At the MEAM (force field) level, Ni3Fe2Mn (space group Pmma, No. 51) (+1.5% axial strain in the [001] direction) shows a volume of 11.6 Å3/atom. At the PBE level, SiC3 (space group P-4m2, No. 115) shows a volume of 8.1 Å3/atom. At the PET-OMat-S (machine-learned potential) level, Mg4CuSe5 (space group I4/mmm) shows a volume of 20.2 Å3/atom. According to r2SCAN+rVV10, Sb2Te3 (antimony tritelluride) (space group R-3m, No. 166) (under an applied pressure of 1.5 GPa) has a volume of 31.6 Å3/atom. As measured, Sb2Te3 (R-3m) at ambient pressure has a volume of 31.97 Å³/atom (302 K, diffraction). At the SevenNet-l3i5 (machine-learned potential) level, Mg2GeSiO6 (space group R3) shows a volume of 9.5 Å3/atom. According to PET-OMat-S (machine-learned potential), HfMgSc2O6 (space group R-3, No. 148) (under an applied pressure of 3 GPa) has a volume of 12.1 Å3/atom. At the rVV10 level, InGa3S4 (space group P3m1) shows a volume of 23.5 Å3/atom. According to PBE, Pb4S3Te (space group Cm) (P1 order with 46% unlike pairs) has a volume of 29.7 Å3/atom.